Relaxed structures from a DFT study of S on Sb's site in GaSb (F-43m)

They can include metastable forms and reference structures, such as a clean host or a free molecule. Learned potentials proposed many of the starting structures, and made any amorphous part.

A periodic cell (Ga27SSb26, charge -1), relaxed in r2SCAN+rVV10:
54
Lattice="9.157 0 -9.157 0 9.157 -9.157 9.157 9.157 0" pbc="T T T"
Ga 9.284 9.241 -18.186
S 10.686 10.711 -16.785
Sb 13.705 13.715 -16.834
Sb 16.821 16.821 -16.771
Ga 12.076 9.227 -15.401
Ga 9.196 12.083 -15.333
Ga 15.241 12.224 -15.274
Ga 12.209 15.239 -15.266
Ga 9.158 6.102 -15.248
Ga 6.112 9.163 -15.238
Sb 10.681 7.669 -13.76
Sb 13.694 10.67 -13.784
Sb 10.639 13.717 -13.769
Sb 7.641 10.706 -13.73
Sb 16.787 13.724 -13.733
Sb 13.729 16.776 -13.741
Ga 9.17 3.072 -12.181
Ga 6.107 6.103 -12.209
Ga 3.076 9.162 -12.2
Ga 9.144 9.159 -12.211
Ga 15.264 9.171 -12.209
Ga 12.204 12.226 -12.239
Sb 7.646 7.615 -10.676
Sb 13.735 7.632 -10.692
Sb 4.587 10.704 -10.672
Sb 10.69 10.69 -10.694
Sb 7.627 13.739 -10.689
Sb 13.74 13.724 -10.686
Sb 10.726 4.567 -10.646
Sb 16.831 10.676 -10.638
Sb 10.698 16.82 -10.649
Ga 3.068 6.102 -9.158
Ga 15.281 6.124 -9.155
Ga 6.11 9.157 -9.175
Ga 12.215 9.163 -9.161
Ga 9.157 12.212 -9.163
Ga 6.131 3.071 -9.144
Ga 9.165 6.088 -9.15
Ga 2.983 12.078 -9.113
Sb 7.665 4.569 -7.59
Sb 10.69 7.635 -7.629
Sb 4.56 7.671 -7.639
Sb 7.629 10.688 -7.63
Sb 13.748 10.687 -7.63
Sb 10.687 13.737 -7.629
Ga 3.055 3.048 -6.101
Ga 6.078 6.115 -6.12
Ga 9.158 9.162 -6.101
Sb 4.576 4.587 -4.58
Sb 7.623 7.632 -4.583
Sb 10.683 10.686 -4.563
Ga 6.096 3.052 -3.061
Ga 3.037 6.115 -3.077
Ga 9.16 6.124 -3.037
